Simulation summary

crystal & space group & system & method & result & measured \\
\hline
Ag3PO4 & P-3m1 & +1% uniaxial strain along [11-20] & r2SCAN & average volume per atom 13.8 Å^3/atom & unstrained Ag3PO4 (P-43n): volume = 13.68 Å³/atom (diffraction) \\
RbScCdF6 & P312 & - & HSE06+BSE & E$_b$^exc of the direct-exciton ground state 2.280 eV; first bright exciton energy E$_X$ 5.034 eV; refractive index at 589 nm including excitonic effects 1.516 & - \\